First-principles data

Formula  Symmetry  System  observed  Theory  Remark  Result
InGa2P3  Cc  -  -  SOGGA11-X  -  computed band gap Eg 3.89 eV
KBa2AsO5  Immm  -  -  PBEsol  -  Hill shear modulus 29.38 GPa; Hill-averaged Young's modulus 78.32 GPa; Poisson's ratio (Voigt–Reuss–Hill average) 0.333; longitudinal wave speed cL in a polycrystal 4.644 km/s; transverse wave speed cT in a polycrystalline solid 2.324 km/s
TaNb2Si6  C222  -  -  PBEsol  -  computed band gap Eg 0.00 eV
TaMoCoPt  P-1  -  -  PBEsol  -  volume 14.3 Å^3/atom
Li2CdSnBr6  R3  -  -  HSE06  -  volume 27.9 Å^3/atom
BaAl2GaSi  I4mm  -  -  r2SCAN  -  electronic DOS in a window of about ±0.4 eV centered on the Fermi energy 0.396 states/eV per atom; maximum phonon frequency at Γ (simulation cell) 305.9 cm-1
Au  R-3m  -  Au (Fm-3m): volume = 16.88 Å³/atom (293 K, diffraction)  rSCAN  -  volume 17.6 Å^3/atom
Sc4Al3InO12  P-1  -  -  PBEsol  -  εs 24.4
Cs2ThBr5I  I4mm  -  -  PET-MAD-S 1.6 (machine-learned potential)  -  volume 41.3 Å^3/atom
HfAsBi  P4/nmm  -  -  TPSS  -  computed band gap Eg 0.00 eV
Ni4Sn5Ge3  P-43m  +0.8% uniaxial strain along [001]  -  HISS  doubtful  electronic DOS in a window of about ±0.4 eV centered on the Fermi energy 0.243 states/eV per atom
Zr2PbGeS6Se2  Cm  +0.5% biaxial strain in the (100) plane  -  PET-MAD-S 1.6+D3(BJ) (machine-learned potential)  -  E_strain 0.305 meV/atom; ⟨σ∥⟩ (tension positive) 0.388 GPa
ZnCdSe2  P3m1  3 + 3 superlattice  -  PBEsol  -  volume 25.2 Å^3/atom
MgLaNO  P4/mmm  -  -  r2SCANh  -  computed Eg (direct) 1.732 eV
Mg6SnO8  Fm-3m  -  -  TASK  -  me* 0.44 m0
Fr4BiAsSb4  Fmm2  -  -  r2SCAN  -  harmonic average of the effective mass of holes over crystal directions 0.515 m0